Calculated properties

- ReVS₂Te₂ [No. 187]: DFT (LDA) mean atomic volume 18.8 Å³ per atom
- BaGe<sub>3</sub>O<sub>9</sub>Sn [P-6c2, hexagonal], at a pressure of 8 GPa: PET-MAD-S 1.6 (machine-learned potential) mean atomic volume 14.3 Å³ per atom; vs expt.: BaGe3O9Sn (P-6c2) at ambient pressure: volume = 15.04 Å³/atom (diffraction)